## CuPt-ordered GaInP2, uniaxially strained by +0.5% along [0001]
WC results
hole mass (harmonic mean over directions): 0.153 m_e

## tetragonal HfO3Sr, under biaxial strain of -0.8% in the (001) plane
DFT (PBE) results
remark: doubtful
hole mass (harmonic mean over directions): 2.304 m_e

## cubic CsPbBr3 (space group Pm-3m), +1.5% biaxial strain in the (001) plane, other dimensions held
AM05 results
hole mass (harmonic mean over directions): 0.173 m_e
mean in-plane stress, positive in tension: 0.743 GPa
measured: unstrained CsPbBr3 (Pnma): hole mass 0.24 m_e (single crystal, angle-resolved photoelectron spectroscopy)

## O5SnW (space group Cm, No. 8), external pressure of 5 GPa
DFT (r2SCAN) results
hole mass (harmonic mean over directions): 5.132 m_e